First-principles data

When Ba2CaB6O12 (space group R-3) is calculated with r2SCAN meta-GGA, the net spin moment is 0.00 μB/atom.
We ran r2SCAN meta-GGA on Sc3Ni2Si (space group Fd-3m, #227) and found that its ΔEf is -0.62 eV per atom.
When AgPbAsSe3 (space group Cm) is calculated with r2SCAN+rVV10, the volume per atom is 24.2 Å³ per atom.
When Ta5OsB4 (space group P4/mnc, #128) is calculated with DFT (PBE), the ΔEf is -0.67 eV per atom.
When RbK2GaBi2 (space group Ibam, #72) is calculated with r2SCAN+rVV10, the density is 4.40 g/cm3, the ΔE vs. competing phases is 33 meV per atom and the cohesive energy of the solid is 2.23 eV per atom.
When PaIrIn (space group P-62m, #189) is calculated with r2SCAN meta-GGA, the ΔEf is -0.72 eV per atom.
When CdI2-type HfS2 is calculated with HSE06 hybrid DFT, the theoretical electronic band gap is 1.85 eV. In experiments on it, the band gap is 1.99 eV (1T, CdI2-type, 300 K, optical absorption).
We ran r2SCAN meta-GGA on Mn4Fe11Ga5 (space group P4/mmm) and found that its largest site-resolved magnetic moment is 3.16 μ_B, its spontaneous magnetization is 1.86 T, its magnitude of the spin polarization at the Fermi level is 66 % and its E(lowest non-FM order) − E(FM) is 10 meV per magnetic atom.
When KBeB2N3 (space group R-3c, #167) is calculated with r2SCAN meta-GGA, the net spin moment is 0.00 μB/atom.
When HfAgSn (space group F-43m, #216) is calculated with r2SCAN meta-GGA, the ΔEf is 0.07 eV per atom.
When Ba2MnSbO6 (space group I4/mmm, #139) is calculated with r2SCAN+U, the largest site-resolved magnetic moment is 3.39 μ_B, the spontaneous magnetization is 0.35 T and the E(lowest non-FM order) − E(FM) is 13 meV per magnetic atom.
When CuCl (space group P63, #173) is calculated with r2SCAN meta-GGA, the density is 2.80 g/cm3 and the cohesive energy of the solid is 3.12 eV per atom. Experiment gives CuCl (F-43m) a cohesive energy of 143 kcal/mol, or 3.1 eV per atom (four-coordinate structure). Experiment gives CuCl (cubic, F-43m) a density of 4.14 g/cm³ (298 K).
We ran r2SCAN meta-GGA on Cs2CoI4 (space group Pnma, #62) and found that its ΔEf is -1.20 eV per atom.
We ran an optimally tuned hybrid (PBE-based, with a spin-orbit correction) on LiThON (space group R-3m, #166) and found that its theoretical optimally tuned hybrid-functional separation between the lowest direct gap and the fundamental gap is 0.08 eV.
We ran r2SCAN+U on Rb2HgNiF6 (space group P4/mmm, #123) and found that its volume per atom is 16.3 Å³ per atom.
We ran r2SCAN meta-GGA on Y4Mg5Al3 (space group P-6m2, #187) and found that its ΔEf is -0.27 eV per atom.
We ran r2SCAN meta-GGA on CsBeF3 (space group Cmc21) and found that its ε_elec from r2SCAN is 1.97.
We ran r2SCAN+U on LaAc3Fe4O12 (space group P42/mmc, #131) and found that its density is 8.18 g/cm3.
When ScPtB2 (space group Pnma) is calculated with r2SCAN meta-GGA, the volume per atom is 11.8 Å³ per atom.
When Cs3Au2Br (space group Cmcm) is calculated with r2SCAN+rVV10, the ΔEf is -0.86 eV per atom.
We ran DFT (PBE) on CaTb2Mg2 (space group I4/mmm, #139) and found that its ΔEf is -0.05 eV per atom.
We ran HSE06 hybrid DFT on CsKI2Cl2 (space group I4mm, #107) and found that its theoretical Eg (direct) is 2.96 eV.
We ran HSE06 hybrid DFT on Ca2ZnAs2 (space group Cmc21, #36) and found that its theoretical electronic band gap is 1.56 eV.
When AgSe2O5 (space group C2/c) is calculated with PBE+D3, the largest site-resolved magnetic moment is 0.29 μ_B, the spontaneous magnetization is 0.00 T and the E(lowest non-FM order) − E(FM) is -20 meV per magnetic atom.